Calculated properties

compound, space group, system, method, remark, result, measured
zinc-blende cuprous chloride, -, "uniaxially strained by +2% along [001], zero transverse strain", DFT-HSE06, -, computed band gap 2.41 eV, unstrained CuCl (F-43m): band gap 3.35 eV (bulk)
SrAl2Si2, "P-3m1, trigonal", -, r2SCAN+rVV10, doubtful: it includes the strain energy of another functional's geometry, formation energy -0.36 eV/atom, -
BaMgS2, "R-3m, rhombohedral", -, GW (G0W0@PBE), -, computed band gap 3.18 eV, -
rubidium bromide, "Pm-3m, cubic", +2.25% [001]/[110] shear strain, DFT (LDA), -, static dielectric constant 6.8, unstrained RbBr (Fm-3m): static permittivity 4.9 (infrared reflectivity oscillator fit)
ordered Mg0.2Zn0.8O, "I-4m2, tetragonal", -, DFT-PBEsol, -, computed smallest direct gap 1.028 eV, "Mg0.2Zn0.8O (alloy, Fm-3m): smallest direct gap 4.73 eV (film, abstract says band gap)"
zinc-blende GaN, F-43m, -, PET-OMAD-S (machine-learned potential), -, shear modulus (Hill average) 99.98 GPa; Young's modulus (Hill average) 252.9 GPa; elastic constant C11 260.4 GPa; elastic constant C12 138.8 GPa; elastic constant C44 139.5 GPa; Poisson's ratio (Hill average) 0.265, "C11 285 GPa (4.7 K, picosecond acoustics); GaN (F-43m): Young's modulus 293 GPa (film, Berkovich nanoindentation), C12 149 GPa (film, 515 nm, 295 K, surface Brillouin scattering), C44 157.7 GPa (film, 515 nm, 295 K, surface Brillouin scattering); GaN (P63mc): shear modulus 118 GPa, Poisson's ratio 0.18 (single crystal, 298 K)"
beta-tridymite silicon dioxide, "P63/mmc, hexagonal", uniaxial [0001] strain of +1.6%, RPBE, -, computed smallest direct gap 5.713 eV, "unstrained SiO2 (P42/mnm): optical gap 8.75 eV (single crystal, 290 K, optical absorption threshold)"
Sc3InAl2N6, "Cm, monoclinic", -, SevenNet-l3i5 (machine-learned potential), -, formation energy -1.24 eV/atom, -
Fe6AlSbN2, I-42m, on the lattice of Fe6AlAsN2, DFT-PBE, doubtful: the cell's symmetry or starting geometry may have kept it from a lower structure, magnetic moment 0.27 μB/atom, -
Mg3CrAu10Hg2, "Pmm2, orthorhombic", -, DFT-PBE, -, largest spin moment on one atom 3.560 μB, -
magnesium metastannate, "Pca21, orthorhombic", fixed CdSnO3 cell, vdW-DF2, doubtful, hole mass (harmonic mean over directions) 9.107 m_e, -
ordered Sn0.5Ge0.5Si2N4, "Pm, monoclinic", -, GFN1-xTB (tight binding), -, hole mass (harmonic mean over directions) 2.092 m_e, -
boron monophosphide, "F-43m, cubic", fixed BAs cell, r2SCAN+D3(BJ)-ATM, without LO-TO splitting, highest zone-center phonon 701 cm-1, "unstrained BP (zinc blende, F-43m): highest zone-centre phonon 794 cm⁻¹ (300 K, Raman scattering)"
titania, "Pca21, orthorhombic", fixed HfO2 cell, DFT (LDA), without LO-TO splitting, highest zone-center phonon 714 cm-1, "unstrained TiO2 (P42/mnm): highest zone-centre phonon 828 cm⁻¹ (300 K, polarised Raman)"
Ba2OCl2, "Ibam, orthorhombic", -, DFT (LDA), -, formation energy -2.87 eV/atom, -
Ag5InSbO6, "P312, trigonal", -, DFT-PBEsol, -, computed band gap 0.00 eV, -
HfSnTe4, "P-3m1, trigonal", -, PBE+D3(BJ), -, density of states within about 0.2 eV of the Fermi level 0.345 states/eV per atom; shear modulus (Hill average) 14.43 GPa; Young's modulus (Hill average) 37.47 GPa; elastic constant C11 71.53 GPa; elastic constant C12 22.11 GPa; elastic constant C13 16.49 GPa, -
Ag2S, Cmcm, -, DFT-PBEsol, doubtful, static dielectric constant 14.0, Ag2S (P21/c): static permittivity 10 (300 K)
Si2N2O, Cmc21, -1% biaxial strain in the (100) plane, PBE0@PBE, -, computed band gap 7.35 eV, -
HfZrIn, Ima2, -, DFT (LDA), -, formation energy -0.17 eV/atom, -
diruthenium phosphide, "Pnma, orthorhombic", under biaxial strain of -0.5% in the (001) plane, DFT-PBEsol, -, "density of states within about 0.4 eV of the Fermi level 0.883 states/eV per atom; energy relative to the unstrained cell 0.552 meV/atom; mean in-plane stress, positive in tension -1.700 GPa", -
theta-aluminium oxide, -, "uniaxially strained by +1.6% along [010], zero transverse strain", BLYP+D3(BJ), -, hole mass (harmonic mean over directions) 3.944 m_e, -
MgZnCl4, P-4m2, "+2% uniaxial strain along [110], other dimensions held", HSE06@PBE, -, computed band gap 5.58 eV, -
EuAuSiGe2, "Cmmm, orthorhombic", -, PBE+U, -, lattice constant a 4.437 Å; lattice constant b 22.84 Å; lattice constant c 4.335 Å, -
CsAgO, "I4/mmm, tetragonal", input structure in space group I4/m, DFT-PBE, -, volume 28.8 Å³/atom, volume 26.96 Å³/atom (diffraction)
cadmium(II) oxide, "Fm-3m, cubic", uniaxial [110] strain of +0.8%, PET-OMat-S (machine-learned potential), -, "energy relative to the unstrained cell 0.303 meV/atom; uniaxial stress, positive in tension 0.901 GPa", -
CaCdBr4, C2/m, -, PBE+D3(BJ), -, shear modulus (Hill average) 8.54 GPa; Young's modulus (Hill average) 22.01 GPa, -
fluorite-type MgF2, Fm-3m, -, DFT-PBEsol, -, static dielectric constant 9.6, MgF2 (phase not stated): static permittivity 5.5 (radar frequency)
Ca2MnVO5, "Ima2, orthorhombic", -, DFT-r2SCAN, -, magnetic moment 0.67 μB/atom, -
HfZr2Se6, C2/m, +0.8% uniaxial strain along [100], PBE+D3(BJ), doubtful: the gap is so narrow that the bands may be crossed or inverted, computed smallest direct gap 0.397 eV, -
BaSnZr2O6, "P4/mmm, tetragonal", -, DFT-PBE, doubtful, electron effective mass 0.90 m_e, -
ordered BaZr0.5Ti0.5O3, "P4mm, tetragonal", -, GW (G0W0@PBE), -, computed smallest direct gap 4.074 eV, -